Simulation summary

Calculations on HfTi3Ge2Si6 [P2] (at 3 GPa) with DFT (PBE) yield a d_max from Si to its first coordination shell of 3.311 angstrom and a relative volume change of -2.165 %.

With GW (G0W0@PBE), we obtain for cubic BaTiO3 [Pm-3m] (under uniaxial strain of +3% in the [111] direction) a computed direct band gap of 3.028 eV. As measured, unstrained BaTiO3 (Pm-3m) has a band gap of 3.41 eV (thermal gap from high-temperature equilibrium conductivity (above 600 C), conductivity minimum vs PO2).

With PBE+D3(BJ), we obtain for rhombohedral Sb2Te3 [R-3m] (under uniaxial strain of +4.5% in the [11-20] direction, other dimensions fixed) (remark: without LO-TO splitting) a maximum zone-center phonon frequency (no LO-TO splitting) of 160 cm⁻¹. Experimentally, unstrained Sb2Te3 (rhombohedral, R-3m) has a highest zone-centre phonon of 165 cm⁻¹ (Raman spectroscopy).

With r2SCAN meta-GGA, we obtain for cubic PdNi3 [Fm-3m] a net magnetization of 0.59 μ_B/atom. When Ni0.75Pd0.25 (alloy, Fm-3m) is measured, the saturation moment per atom is 0.59 μB.